Simulation summary

β-silicon nitride in P6₃/m was studied in PET-OMat-S+D3(BJ) (machine-learned potential), where its formation energy equals -1.3 eV/atom. In the lab, Si3N4 (P63/m) shows a formation enthalpy of -828 kJ/mol (powder, 298.15 K, fluorine combustion calorimetry).

A (110)-oriented surface of half-Heusler MgCuSn (6.5 Å thick) was studied in LDA, where its E_vac − E_F equals 4.4 eV.

Within PBEsol, a (001)-oriented surface of beta-iron tetraphosphide (13.7 Å thick) (remark: doubtful) is found to have a γ_surf of 1.1 J/m2.

Within PBE, a germanium dopant on an aluminum site (site 2 of 4) in Nb₃Al₈ in C2/m (1 of 24 replaced) is found to have a ΔE_sub of 0.2 eV.

Within HSE06@PBE, O substituting for F (site 3 of 3) in CdMg3F8 in C2/m (12.5% O) (remark: doubtful) is found to have a calculated max. energy gap near E_F of 3.638 eV.

A (001)-oriented surface of CoPt in Pmma (4.6 Å thick) was studied in PBEsol, where its calculated E_g equals 0.0 eV. Experimentally, bulk CoPt (P4/mmm) has a band gap of 0 eV (metallic, no gap).

Within r2SCAN, germanium dioxide in P6₄22 is found to have a calculated E_g of 4.0 eV. When GeO2 (amorphous) is measured, the optical gap is 5.6 eV (absorption edge, fused glass).

VWCrN₃ in P3m1 was studied in r2SCAN+rVV10, where its D(E) averaged from about 0.4 eV below to about 0.4 eV above E_F equals 0.637 states/eV per atom.

Neutral antisite silver on the tantalum sublattice (next to 6 Cu and 6 Ta) in Ta₂AgCu₃ in P3m1 (24-site supercell) was studied in r2SCAN, where its average outward displacement of the defect's nearest neighbors equals -0.002 Å and its maximum host-atom displacement equals 0.078 Å.

A (110)-oriented surface of Ti₂CN in P4/mmm (6.4 Å thick) was studied in PBEsol, where its D(E) averaged from about 0.2 eV below to about 0.2 eV above E_F equals 0.320 states/eV per atom.

A freestanding sheet of MoReS₄ in Pm (1 layer thick) was studied in PBE+D3(BJ), where its formation energy equals -0.6 eV/atom.

Within HSE06@PBE, a (010)-oriented surface of ordered Sn₀.₅Ge₀.₅N in Ima2 (11.5 Å thick) is found to have a calculated min. direct gap of 1.656 eV.

A neutral Te interstitial in MoReS2Te2 in Imm2 (24-atom cell) was studied in LDA, where its D(E) averaged from about 0.4 eV below to about 0.4 eV above E_F equals 0.343 states/eV per atom.

Within PBEsol, the (100) surface of HfTiO4 in P-421m (7.1 Å film) is found to have an electron affinity (EA) of 4.9 eV.

Within PBEsol, a (001)-oriented surface of monoclinic lithium carbonate (5.8 Å thick) (remark: doubtful: it includes the strain energy of another functional's geometry) is found to have a γ_surf of 0.3 J/m2.

A tellurium dopant on an iodine site in Ca₃PI₃ in I4₁32 (1 of 12 replaced) was studied in PBEsol (remark: doubtful: the moment doesn't fit the electron count, so bands are partly filled on this k-mesh), where its total magnetic moment per cell equals 0.881 μB and its maximum local spin moment equals 0.158 μB.

Pd2GaSb in Pmn21 was studied in MACE-MPA-0 (machine-learned potential), where its lowest optical-branch frequency at the BZ center (negative for an imaginary mode) equals 67.15 1/cm.

Neutral antisite scandium on the magnesium sublattice in MgScAlO₄ in R3m (28-site supercell) was studied in PBEsol, where its average outward displacement of the defect's nearest neighbors equals 0.016 Å and its maximum host-atom displacement equals 0.087 Å.

Within PBE, O substituting for N in NbMoCN in R3m (25% O) is found to have a D(E) averaged from about 0.4 eV below to about 0.4 eV above E_F of 0.395 states/eV per atom.

The (11-20) surface of AgTlSe2 in R3m (4.3 Å film) was studied in PBEsol, where its average nearest-neighbor distance ⟨d_NN⟩ equals 2.557 Å, its geometric slab thickness excluding atomic radii equals 2.993 Å and its minimum atomic pair distance r_min equals 2.508 Å.

Within WC, a (110)-oriented surface of TiTaSi₄ in C2/m (6.9 Å thick) is found to have a D(E) averaged from about 0.2 eV below to about 0.2 eV above E_F of 0.617 states/eV per atom.

Within LDA, a (112̄0)-oriented surface of Pb₂SnSe₃ in P3̄m1 (8.5 Å thick) (remark: doubtful: it includes the strain energy of another functional's geometry) is found to have a γ_surf of 0.4 J/m2.

GeBi₂Te₄ in R3m was studied in LDA, where its G_H equals 27.08 GPa, its E_VRH equals 66.85 GPa, its C11 equals 84.84 GPa, its C12 equals 21.45 GPa, its C13 equals 28.60 GPa and its C33 equals 55.39 GPa.

A (110)-oriented surface of CsSc₃Au₂Te₆ in C2/m (12.0 Å thick) was studied in optB88-vdW, where its electron affinity (EA) equals 4.3 eV.

Within PBE+D2, a (100)-oriented surface of ZrGa₃ in I4/mmm (7.8 Å thick) is found to have an E_vac − E_F of 4.2 eV.

The (100) surface of B19 TiPt in Pmma (4.6 Å film) was studied in MEAM (force field), where its γ_surf equals 2.7 J/m2.

Within PBE, a magnesium dopant on an indium site in K₂NaInP₂ in C2/c (1 of 4 replaced) is found to have a ΔE_sub of 0.1 eV.

Within optB86b-vdW, a (100) surface slab of titanium monosilicide (≈7 Å thick, Ti → Zr substitution at the outermost Ti sites) is found to have an E_vac − E_F of 3.7 eV.

Within PBEsol, a neutral interstitial hydrogen atom in SrPd₂Ge₂ in I4/mmm (25-site supercell) is found to have a maximum host-atom displacement of 0.101 Å.

Within SCAN, a nitrogen dopant on a carbon site in Y₂CH₂ in P3̄m1 (1 of 6 replaced) (remark: doubtful: it includes the strain energy of another functional's geometry) is found to have a ΔE_sub of -3.1 eV.

Within PET-MAD-S 1.6 (machine-learned potential), InB₂N₃ in Cmc2₁ is found to have a transverse sound velocity v_t of the polycrystalline aggregate of 5.505 km/s and a Debye temperature from elastic wave velocities of 904.6 K.

O substituting for N (next to 6 Sc) in Sc2InN3 in P-3m1 (1 in 12) was studied in PBEsol, where its ΔE_sub equals -2.4 eV.